revPBE predicts that NaNO2 (Imm2) has an energy of formation of -0.78 eV/atom. As measured, it has a formation enthalpy of -85.9 kcal/mol (298 K). vdW-DF3-opt2 gives 1T-CrTe2 a longitudinal speed of sound of 3.20 km/s, a transverse speed of sound of 1.74 km/s and a Debye temperature of 193 K. vdW-DF2 predicts that CsCl-type TmCd has an isotropic shear modulus of 21.6 GPa, an isotropic Young's modulus of 57.0 GPa, an isotropic Poisson's ratio of 0.321, an elastic constant C11 of 67.0 GPa, an elastic constant C12 of 46.1 GPa and an elastic constant C13 of 46.1 GPa. HSE06 gives corundum-type Co4Nb2O9 a calculated band gap of 3.40 eV. MS2 predicts that tetragonal terbium boride (TbB4) (P4/mbm, #127) has an isotropic shear modulus of 154 GPa, an isotropic Young's modulus of 365 GPa, an isotropic Poisson's ratio of 0.181, an elastic constant C11 of 480 GPa, an elastic constant C12 of 81.2 GPa and an elastic constant C13 of 34.4 GPa. B3LYP gives A15 Cr3Si an isotropic shear modulus of 59.7 GPa, an isotropic Young's modulus of 145 GPa and an isotropic Poisson's ratio of 0.219. In experiments on it, the shear modulus is 137 GPa, the Young's modulus is 351 GPa and the Poisson's ratio is 0.286. revTPSS gives B1 ZrN a volume of 12.0 Å³/atom. As measured, it has a volume of 11.99 Å³/atom (diffraction). HSE06 gives ScOs2 (P63/mmc) a net moment of 0.00 μB/atom. r²SCAN+rVV10 gives Fe2As (P4/nmm) a cohesive energy of 4.35 eV per atom. B3LYP gives Ti3AlC2 (P63/mmc) a Debye temperature of 794 K. Measurements on it find a Debye temperature of 758 K (312 MAX phase, from elastic constants). HISS predicts that KY(TeO3)2 (Pnma) (on the r2SCAN structure) has a calculated least direct gap of 4.70 eV. RPBE gives tetragonal GdC2 a volume of 15.0 Å³/atom. MS2 gives A15 V3Ge (Pm-3n, #223) an energy of formation of -0.41 eV/atom. When V3Ge (Pm-3n) is measured, the formation enthalpy is -141.2 kJ/mol (cubic, 298 K). optB88-vdW predicts that γ-LiAlO2 has a calculated least direct gap of 4.80 eV. LAK gives Ba2V4Te3O18 (C2/c) a volume of 15.6 Å³/atom. Experimentally, it has a volume of 15.09 Å³/atom (293 K, diffraction). PBE gives half-Heusler TiNiSn a lattice constant a of 5.950 Å. Experimentally, it has a = 5.935 Å (X-ray powder diffraction). RPBE predicts that hexagonal CrH (P63/mmc) has a spin moment of Cr of 0.00 μB. HSE06 predicts that tetragonal ruthenium oxide (RuO2) (P4_2/mnm, #136) has a calculated least direct gap of 0.64 eV. LAK gives wurtzite GaN (P63mc) a lattice constant a of 3.220 Å and a lattice constant c of 5.238 Å. As measured, GaN (P63mc) has a = 3.19, c = 5.19 Å (hexagonal). HSE06+D3 predicts that D023 ZrAl3 has an energy of formation of -0.58 eV/atom. As measured, it has a formation enthalpy of -0.5348 eV/atom (D023 tetragonal (tI16), 298 K, solution calorimetry in liquid Al). LAK predicts that antifluorite Mg2Pb has an elastic constant C33 of 64.9 GPa, an elastic constant C44 of 31.1 GPa and an elastic constant C66 of 31.1 GPa. As measured, Mg2Pb (Fm-3m) has a C44 of 30.9 GPa. r²SCAN+D4 gives BaMn2P2 (I4/mmm) a volume of 21.0 Å³/atom. Experimentally, BaMn2P2 (I4/mmm) has a volume of 21.29 Å³/atom (diffraction). vdW-DF-cx predicts that monoclinic BiVO2(SeO3)2 (P2_1/c, #14) has a calculated band gap of 2.17 eV. revPBE+D3 gives B2 LaAg a bulk modulus of 56 GPa. Experiment gives it a bulk modulus of 48.9 GPa (270 K, from measured elastic constants). r²SCAN+D4 predicts that perovskite BaZrS3 has a volume of 24.9 Å³/atom. LAK predicts that monoclinic Na2CdGe2Se6 (Cc, #9) has a volume of 28.7 Å³/atom. Experiment gives it a volume of 27.11 Å³/atom (296 K, diffraction). r²SCANh predicts that corundum-type Ti2O3 (R-3c, #167) has a calculated band gap of 0.88 eV. As measured, Ti2O3 (R-3c) has a band gap of 0.1 eV (α, approximate value). LAK predicts that cubic Ca3Al2Si3O12 (Ia-3d, #230) has an elastic constant C33 of 331 GPa, an elastic constant C44 of 106 GPa and an elastic constant C66 of 106 GPa. When it is measured, the C44 is 102.9 GPa (grossular garnet, single crystal, 300 K). r2SCAN gives tetragonal Tl2Ba2CaCu2O8 (I4/mmm, #139) a cohesive energy of 4.43 eV per atom. vdW-DF3-opt2 gives monoclinic bismuth cadmium sulfide (Bi2CdS4) (C2/m, #12) a lattice constant a of 13.109 Å, a lattice constant b of 3.996 Å, a lattice constant c of 14.581 Å and a cell angle β of 116.54 degrees. When it is measured, a = 13.12, b = 3.986, c = 14.623 Å (single crystal, 296.2 K, single-crystal X-ray diffraction, on the paper's own axes). SCAN predicts that rutile GeO2 (P42/mnm) has a bulk modulus of 244 GPa. Experimentally, GeO2 (P42/mnm) has a bulk modulus of 258 GPa (rutile, K' assumed 7). B3LYP gives hexagonal Rh-Pb compound RhPb (P6/mmm, #191) a volume of 21.9 Å³/atom. In the lab, it shows a volume of 20.61 Å³/atom (diffraction).